Computed values

TiMo₂CN₂ (I4mm) / r2SCAN / volume per atom: 10.2 Å³ per atom
Hg₄Zn₂S₃Se₃ (P3m1) / HISS / volume per atom: 25.0 Å³ per atom
rhombohedral tungsten(IV) sulfide / LDA / volume per atom: 17.1 Å³ per atom; vs experiment: volume 17.74 Å³/atom (diffraction)
Nb10MnRe (I4/mmm) / MACE-MPA-0 (machine-learned potential) / volume per atom: 17.3 Å³ per atom
ordered CdS₀.₂₅Te₀.₇₅ (P3m1) / PET-OMat-S (machine-learned potential) / volume per atom: 33.7 Å³ per atom
H₄PbNCl₃ (R3) / PBEsol / volume per atom: 18.9 Å³ per atom
MgAg₂SiS₄ (I4̄2m), under 1 GPa / PBEsol / volume per atom: 20.8 Å³ per atom
Li₂Cu₂TiS₄ (I4̄2m) / r2SCAN / volume per atom: 18.9 Å³ per atom
MgHg4SeTe4 (R3m) / PBEsol / volume per atom: 33.0 Å³ per atom
ZrV₂GaN (Cmcm) / HSE06 / volume per atom: 13.3 Å³ per atom
ordered Cd₀.₅Hg₀.₅SbAs (Pm) / PET-OMat-S (machine-learned potential) (remark: doubtful: it relaxed to a cell whose proportions differ from the given one's by over 8%) / volume per atom: 29.0 Å³ per atom
SrIr₂In₂ (I4/mmm) / MS-B86bl / volume per atom: 22.5 Å³ per atom
LaPdGa3 (I4mm) / optB88-vdW / volume per atom: 20.6 Å³ per atom
Sn₂Si₂Ge₃C (Cmm2) / LDA / volume per atom: 20.3 Å³ per atom
LuInSe2 (R3m) / r²SCAN+rVV10+SOC / volume per atom: 26.9 Å³ per atom
SrYAlGa3 (R3m) / HSE06 / volume per atom: 21.2 Å³ per atom
CdZn₅S₆ (R3m) / Stillinger-Weber (force field) / volume per atom: 20.6 Å³ per atom
RuCo₂Ag (P3m1), under 3 GPa / optB86b-vdW / volume per atom: 12.9 Å³ per atom
dimagnesium germanide (Mg₂Ge) (P4/nmm) / r2SCAN / volume per atom: 20.3 Å³ per atom
Cu₃In₂GaTe₆ (Cm) / HSEsol / volume per atom: 28.5 Å³ per atom
η-Ti₃N₂ / r²SCAN+SOC / volume per atom: 11.1 Å³ per atom
B₄Al₃Sb₄As₃ (R3m) / PBEsol / volume per atom: 20.0 Å³ per atom
SrRh4P3 (P4/mmm) / PBEsol / volume per atom: 16.2 Å³ per atom
In₂GaAsP₂ (I4̄m2) / LDA / volume per atom: 23.9 Å³ per atom